According to PBE, cubic AuGeLi$_{2}$ (F-43m) has a volume of 15.2 Å³ per atom. In experiments on AuGeLi2 (F-43m), the volume is 14.68 Å³/atom (diffraction). According to PET-OMat-S (machine-learned potential), rhombohedral C$_{2}$N$_{3}$Nb$_{5}$ (R-3m) has a volume of 11.2 Å³ per atom. At the PBE level, Tl6VNbO8 (Amm2) shows a volume of 21.8 Å³ per atom. At the MACE-MPA-0 (machine-learned potential) level, rhombohedral KLaTe$_{2}$ (R-3m) (+1% uniaxial strain along [1-100]) shows a volume of 40.2 Å³ per atom. In the lab, unstrained KLaTe2 (R-3m) shows a volume of 38.36 Å³/atom (diffraction).